Ga3 Mg5 (Pnma)
functional: r2SCAN, from the optical spectrum
plasma frequency of the Drude term: 5.13 eV

Ba3 Ge5 (Cmcm)
functional: r2SCAN, from the optical spectrum
plasma frequency of the Drude term: 2.19 eV

In2 Mg1 Te1 (P4/mmm)
functional: r2SCAN+rVV10, from the optical spectrum
plasma frequency of the Drude term: 5.54 eV

ZrSiS (P4/nmm), wavelength: 827, thickness: 10
functional: r2SCAN, from the optical spectrum
plasma frequency of the Drude term: 2.59 eV
observed: plasma energy = 3.17 eV (in the basal plane, 295 K, polarised reflectivity)

Au1 Li1 Na1 (Pnma), wavelength: 633, thickness: 10
functional: PBE, from the optical spectrum
plasma frequency of the Drude term: 3.73 eV

SrCuGe (P-6m2)
functional: r2SCAN, from the optical spectrum
plasma frequency of the Drude term: 4.77 eV

Ba2 Sb1 (I4/mmm)
functional: r2SCAN+rVV10, from the optical spectrum
plasma frequency of the Drude term: 2.07 eV

Ba1 Mg1 Ni4 P4 (P4/mmm)
functional: r2SCAN, from the optical spectrum
plasma frequency of the Drude term: 4.07 eV

Ga1 Pd2 Sr1 (P6_3/mmc)
functional: r2SCAN, from the optical spectrum
plasma frequency of the Drude term: 5.70 eV

Sb1 Sr1 (P6_3/mmc)
functional: r2SCAN, from the optical spectrum
plasma frequency of the Drude term: 4.28 eV

P1 V1 Zr1 (I4/mmm)
functional: r2SCAN, from the optical spectrum
plasma frequency of the Drude term: 3.29 eV

Hg1 In1 Mg1 (Pnma)
functional: r2SCAN, from the optical spectrum
plasma frequency of the Drude term: 6.99 eV

Ga4 Na8 Ni3 (P-3m1)
functional: r2SCAN+rVV10, from the optical spectrum
plasma frequency of the Drude term: 4.13 eV

As1 Pd1 S1 (Pmn2_1)
functional: r2SCAN, from the optical spectrum
plasma frequency of the Drude term: 4.01 eV

rocksalt ZnSe
functional: r2SCAN, from the optical spectrum
plasma frequency of the Drude term: 2.37 eV

BiF4 (I4/mmm)
functional: r2SCAN+rVV10, from the optical spectrum
plasma frequency of the Drude term: 2.96 eV

Al1 Y3 (Pm-3m), wavelength: 633, thickness: 10
functional: PBEsol, from the optical spectrum
plasma frequency of the Drude term: 3.71 eV

Ca2 In1 Pd2 (C2/c)
functional: r2SCAN, from the optical spectrum
plasma frequency of the Drude term: 3.04 eV

C1 Cl2 Hf1 Ti1 (P2_1/m), wavelength: 633, thickness: 10
functional: PBEsol, from the optical spectrum
plasma frequency of the Drude term: 2.21 eV

Al1 Sn1 Sr1 (P3m1)
functional: r2SCAN, from the optical spectrum
plasma frequency of the Drude term: 3.89 eV

Al1 Cu1 Mg1 (Imma), wavelength: 250, thickness: 10
functional: PBEsol, from the optical spectrum
plasma frequency of the Drude term: 5.54 eV

In6 Pd1 Pt2 (P-3m1)
functional: r2SCAN, from the optical spectrum
plasma frequency of the Drude term: 7.58 eV

SrBi2Sb (P4/mmm), wavelength: 633, thickness: 10
functional: PBEsol, from the optical spectrum
plasma frequency of the Drude term: 6.72 eV

P2 Pd15 (R-3)
functional: r2SCAN, from the optical spectrum
plasma frequency of the Drude term: 3.12 eV